Computed values

[PET-OMAD-S (machine-learned potential)] SrAl2PbO6 in P4/mmm, No. 123, at 1.5 GPa: V/N = 10.6 Å³/atom
[PBE+D3(BJ)] ZnSe, biaxially strained by +1% in the (111) plane: ΔE vs. the undeformed cell = 1.506 meV atom⁻¹, average of the two in-plane principal stresses (tension taken as positive) = 1.260 GPa
[LDA] Zr3O in R32, No. 155, -1% [11-20] uniaxial strain: avg. transverse strain εT = 0.337 %
[r2SCAN] KLaZr2O6 in Pmm2, No. 25 (remark: doubtful: it includes the strain energy of another functional's geometry): ΔHf = -3.54 eV atom⁻¹
[PBE] PtV2P2Br2 in C2/m, No. 12, +2% [100] uniaxial strain: average DOS within approximately ±0.2 eV of the Fermi level = 0.510 states/eV per atom, ΔE vs. the undeformed cell = 2.888 meV atom⁻¹, uniaxial stress σ (positive in tension) = 2.565 GPa
[PET-MAD-S 1.6 (machine-learned potential)] NaScSe2O6 in Pnma: V/N = 14.3 Å³/atom; vs observed: volume = 14.24 Å³/atom (298 K, diffraction)
[r2SCAN] Ag2Cu2Al in R3m, No. 160, biaxially strained by +1.6% in the (0001) plane: average DOS within approximately ±0.2 eV of the Fermi level = 0.291 states/eV per atom
[PBEsol] Li2TiWO6 in R3: Debye characteristic temperature from elastic data = 437.3 K
[PBE] Ni2GeSi in P21/m: DOS at EF = 0.269 states/eV per atom
[PBE] CuBiF4 in Cmmm, No. 65 (remark: doubtful): cell parameter a = 6.849 Å, c-axis length = 3.861 Å, mean distance to the closest neighbouring atom = 2.134 Å
[PBEsol] CsHClF in Ima2, No. 46, biaxially strained by -1.5% in the (010) plane (remark: doubtful): c-axis length = 6.589 Å, distance from fluorine to the closest atom in its first coordination shell = 1.031 Å, longest F–X distance (X = first-shell neighbor) = 1.031 Å
[PBE] epsilon1-Cu3Ge: V/N = 12.9 Å³/atom
[PBEsol] Pb2SnTiO6 in P4mm, -2% uniaxial strain along [100]: ΔE vs. the undeformed cell = 3.563 meV atom⁻¹, uniaxial stress σ (positive in tension) = -4.138 GPa
[PBE] GeSiS4 in I-4, No. 82, +3% [001] uniaxial strain: min. optical phonon freq. at Γ (imag. as negative) = 99.20 cm^-1
[PBEsol] Li4BaMgSi2 in Pmm2, No. 25, biaxially strained by -2.4% in the (100) plane: V/N = 19.7 Å³/atom
[MS2] galena (PbS) in Fm-3m: longitudinal sound velocity vl (polycrystalline) = 3.666 km s⁻¹, vt (polycrystal) = 2.053 km s⁻¹, Debye characteristic temperature from elastic data = 229.2 K; vs observed: longitudinal speed of sound = 3460 m/s, or 3.46 km/s (NaCl type), transverse speed of sound = 1900 m/s (300 K, ultrasonic pulse-echo), Debye temperature = 229 K (rock salt, 300 K)
[r2SCAN] PbCd2SeTe2 in Imm2: ΔHf = -0.50 eV atom⁻¹
[r2SCAN] MnRh3B2C2 in P-6m2, No. 187: average DOS within approximately ±0.2 eV of the Fermi level = 0.267 states/eV per atom
[rev-vdW-DF2] Cd7S2Se5 in R3m, No. 160: V/N = 28.5 Å³/atom
[PBEsol+D3(BJ)] Al2NP in P3m1: K0 = 117 GPa
[PBEsol] CrTiCN in R3m, No. 160, biaxially strained by +2% in the (0001) plane (remark: not the ground state): cell parameter a = 3.019 Å, c-axis length = 13.99 Å, ρ_calc = 5.681 g/cm3, mean distance to the closest neighbouring atom = 2.067 Å, distance from nitrogen to the closest atom in its first coordination shell = 2.099 Å, longest N–X distance (X = first-shell neighbor) = 2.114 Å
[PET-OMAD-S (machine-learned potential)] WTiO4 in Pnc2, -0.8% uniaxial strain along [100]: ΔE vs. the undeformed cell = 0.517 meV atom⁻¹, uniaxial stress σ (positive in tension) = -1.865 GPa
[PBEsol] KLaTi2O6 in Fm-3m, No. 225: calculated E_gap = 1.75 eV
[HSE06@PBE] SnS, 2D sheet: calculated E_gap = 2.00 eV